First-principles data

Task: estimate the r²SCAN result for the (100) surface of orthorhombic LuFeO3 (d_slab = 5.5 Å).
Answer: VBM depth below vacuum 4.8 eV

Task: estimate the PBEsol result for monoclinic Ba2Sc2Au2TeSe5 (space group Pm) (remark: doubtful: the cell and its end members may not have kept one structure).
Answer: energy relative to the composition-weighted average of BaScAuTe3 and BaScAuSe3 in their P21/m forms 31.46 meV/atom

Q: What does HSE06 give for ScPd5Ag2 (space group I4/mmm) (remark: doubtful: it includes the strain energy of another functional's geometry)?
A: The formation enthalpy is -0.6 eV per atom.

Q: What does PBEsol give for the point defect V_Al[0] (next to 5 Al, 5 Cu and 2 Ir) in monoclinic MoIr4Cu3Al4 (space group C2) (36-atom supercell, referenced to the pure elements)?
A: The formation energy E_f is 1.8 eV.

Q: What does r²SCAN give for tetrataenite (FeNi)?
A: The total magnetic moment per atom is 1.8 Bohr magnetons per atom.
As measured, FeNi (alloy, Fm-3m) has a saturation moment per atom of 1.64 μB (magnetic induction).

Task: estimate the HSE06 result for the (110) surface of Fr2Te3 (space group Cmc21) (6.9 Å film).
Answer: theoretical VBM–CBM gap 2.0 eV

Task: estimate the r²SCAN result for the (10-10) surface of Ta2RuFe3 (space group P63/mmc) (4.1 Å film).
Answer: WF 4.2 eV

Q: What does PBEsol give for tetragonal BaPb3SeS3 (space group I4/mmm)?
A: The V/N is 28 Å³ per atom.

Q: What does PET-OMAD-S (machine-learned potential) give for the point defect Mg_In[0] in trigonal Mg3RhPt2In3 (space group P31m) (54-atom supercell, referenced to the pure elements)?
A: The formation energy E_f is 0.0 eV.

Q: What does r²SCAN give for the (10-10) surface of hexagonal Sc6IrSb2 (space group P-62m) (d_slab = 19.8 Å)?
A: The WF is 3.2 eV.

Task: estimate the PBEsol result for orthorhombic La3AlO (space group Cmcm).
Answer: V/N 25 Å³ per atom

Task: estimate the LDA result for cubic USn3 (space group Pm-3m) (remark: not the ground state; doubtful).
Answer: degree of spin polarisation around EF 31.51 % and maximum local spin moment 0.616 μB

Q: What does HSE06 give for vanadium substituting for Mo in trigonal Ta5Mo (space group P-3m1) (1 of 6 replaced)?
A: The N(E) within ~0.4 eV of EF is 0.908 states/eV per atom.

Q: What does PET-OMat-S (machine-learned potential) give for NbMoN (space group P4/nmm) (remark: without LO-TO splitting)?
A: The highest Γ-point phonon frequency is 567 1/cm.

Q: What does HSE06 give for the point defect As_Mn in cubic manganese aluminum (MnAl) (space group Pm-3m) (1 of 16 replaced)?
A: The N(E) within ~0.4 eV of EF is 0.355 states/eV per atom, the degree of spin polarisation around EF is -46.45 %, the cell spin magnetic moment is 54.48 μB and the maximum local spin moment is 4.003 μB.

Task: estimate the HSE06 result for the point defect Au_Pd in orthorhombic PdAl2 (space group Pnma) (1 of 8 replaced).
Answer: N(E) within ~0.4 eV of EF 0.189 states/eV per atom